CCl<sub>2</sub>F<sub>3</sub>I (space group Cmce, orthorhombic) (+2.4% [001] uniaxial strain) was studied in rVV10 (remark: doubtful), where its m<sub>e</sub>* equals 3.00 m0.
Mg<sub>5</sub>Ag<sub>6</sub>Ga intermetallic (space group Immm, orthorhombic) was studied in PET-MAD-S 1.6 (machine-learned potential), where its mean atomic volume equals 17.6 Å3/atom.
Nb2SnReSe8 (space group Cm) was studied in r2SCAN+rVV10 (remark: doubtful: the average over energy may be far from the value at the Fermi level itself, and can even change the other way), where its N(E) within ~0.4 eV of E<sub>F</sub> equals 0.329 states/eV per atom.
CoNi8CuSn2 (space group P3m1) was studied in r2SCAN+rVV10, where its E<sub>form</sub> equals 0.01 eV atom⁻¹.
Within OFR2, Hg<sub>2</sub>Ga<sub>3</sub>AlIn<sub>2</sub> intermetallic (space group Immm, orthorhombic) is found to have a N(E) within ~0.2 eV of E<sub>F</sub> of 0.336 states/eV per atom.
Within HSE12s, BaCuGa<sub>2</sub> intermetallic (space group Cmcm, orthorhombic) is found to have a mean atomic volume of 23.5 Å3/atom.
Within HSE06, Mg<sub>6</sub>Te<sub>5</sub>Se (space group C2/m, monoclinic) (uniaxially strained by -3.6% along [010], zero transverse strain) is found to have a theoretical minimum direct band gap of 1.373 eV, an orientationally averaged effective hole mass (harmonic average) of 0.325 m0, a strain energy of 11.01 meV/atom and a stress along the uniaxial loading direction (positive for tension) of -4.042 GPa.
Sc4SiSe3 (space group Cmmm) was studied in MS2 (remark: doubtful: it includes the strain energy of another functional's geometry), where its E<sub>form</sub> equals -1.50 eV atom⁻¹.
Co<sub>3</sub>Ga intermetallic (space group I4/mmm, tetragonal) (fixed Rh<sub>3</sub>Ga cell) was studied in LDA, where its N(E) within ~0.2 eV of E<sub>F</sub> equals 1.866 states/eV per atom, its ⟨v<sub>F</sub>⟩ equals 1.690 10⁵ m/s, its spin polarisation in the vicinity of the Fermi level equals -79.47 % and its largest local spin magnetic moment μ<sub>spin</sub> equals 1.605 Bohr magnetons.
Measurements on CoP2 (P21/c) find a band gap of 0.34 eV (powder, temperature dependence of resistivity). the cobalt phosphide CoP<sub>2</sub> (space group Pa-3, cubic) was studied in HSE03, where its theoretical band gap equals 0.00 eV.
Within PBEsol, Zr2SSeTe2 (space group Pmm2, No. 25) is found to have a mean atomic volume of 28.1 Å3/atom.
Within vdW-DF-cx, IrGe4 (space group P3121) (-4.5% biaxial strain in the (0001) plane) is found to have a N(E) within ~0.4 eV of E<sub>F</sub> of 0.248 states/eV per atom.